A Cd_In center (next to 1 In and 3 Se) in hexagonal In₂SeS (space group No. 187) (1 out of 16) was studied in PBE+D3(BJ), where its a-axis length equals 3.967 Å, its cell length c equals 16.22 Å, its average distance from the dopant site to its 4 nearest neighbors equals 2.657 Å and its per-atom volume change ΔV/V0 equals -0.535 %.
α-germanium monoselenide (space group No. 62) was studied in rVV10, where its a-axis length equals 11.26 Å, its lattice constant b equals 3.947 Å and its cell length c equals 4.492 Å. Experiment gives it a = 10.818, b = 3.833, c = 4.388 Å (powder XRD, on the paper's own axes).